Simulation summary

trigonal Zn₃S₂Se [P3m1], at 3 GPa by GGA-PBEsol → lattice constant a 3.804 Å, lattice constant c 9.328 Å, density 4.819 g/cm³, mean distance to the nearest neighbour 2.308 Å
Zr6CN3 [R3], +1.5% uniaxial strain along [0001] by r²SCAN → density of states within about 0.2 eV of the Fermi level 0.601 states/eV per atom, energy relative to the unstrained cell 3.083 meV/atom, uniaxial stress, positive in tension 4.596 GPa
monoclinic NiNbGe₂Si₂ [C2] by GGA-PBEsol → density of states within about 0.2 eV of the Fermi level 0.691 states/eV per atom
monoclinic niobium bromide (NbBr₄) [C2/m], +4.5% biaxial strain in the (100) plane, other dimensions held by PBE0 → computed band gap 2.47 eV
NbW2Ta [P2/m] by r²SCAN → shortest distance from W to its first shell of neighbours 2.785 Å, longest distance from W to its first shell of neighbours 2.805 Å
hexagonal lead cadmium telluride (PbCdTe₂) [P6̄m2] by SCAN → computed band gap 0.00 eV
trigonal B₂NP [P3m1] by SevenNet-0 (machine-learned potential) → lowest optical phonon at the zone centre (negative if imaginary) 248.0 cm⁻¹
2H-WSe₂ by GFN1-xTB (tight binding) → bulk modulus 55 GPa [experimental value: bulk modulus = 72 GPa]
bcc Fe [Im-3m] by LAK → net moment 2.75 μB per atom [experimental value: saturation moment per atom = 2.22 μB (bulk)]
tetragonal AlNaH₄ by r²SCAN (remark: without LO-TO splitting) → top optical phonon 1825 cm⁻¹ [experimental value: highest zone-centre phonon = 1762 cm⁻¹ (Raman)]
tetragonal B₂NAs [P4̄m2] by r²SCAN → energy of formation 0.02 eV per atom
tetragonal HfSiC₂ [P4̄m2] by GGA-PBE → shear modulus (Hill average) 48.42 GPa, Young's modulus (Hill average) 132.9 GPa, elastic constant C11 325.5 GPa, elastic constant C12 61.35 GPa, elastic constant C13 125.8 GPa, elastic constant C33 288.2 GPa
BaSrO2 [R-3m], -4.5% biaxial strain in the (0001) plane by r²SCAN → lowest optical phonon at the zone centre (negative if imaginary) 78.53 cm⁻¹, mean electronic relative permittivity 3.819
cubic double perovskite AlSr₂SbO₆ by GW (G0W0@PBE) → computed band gap 4.31 eV
monoclinic GaInAsP [Cm], -2% biaxial strain in the (010) plane by GGA-PBEsol → volume 23.4 Å³ per atom
fcc Pd by GFN1-xTB (tight binding) → shear modulus (Hill average) 12.65 GPa, Young's modulus (Hill average) 36.92 GPa, elastic constant C11 154.9 GPa, elastic constant C12 147.1 GPa, elastic constant C44 26.31 GPa [experimental value: shear modulus = 44.1 GPa (polycrystal, 293 K), Young's modulus = 112 GPa (in tension), C11 = 227.1 GPa (fcc, 298 K), C12 = 176 GPa (cubic, single crystal), C44 = 71.2 GPa (single crystal)]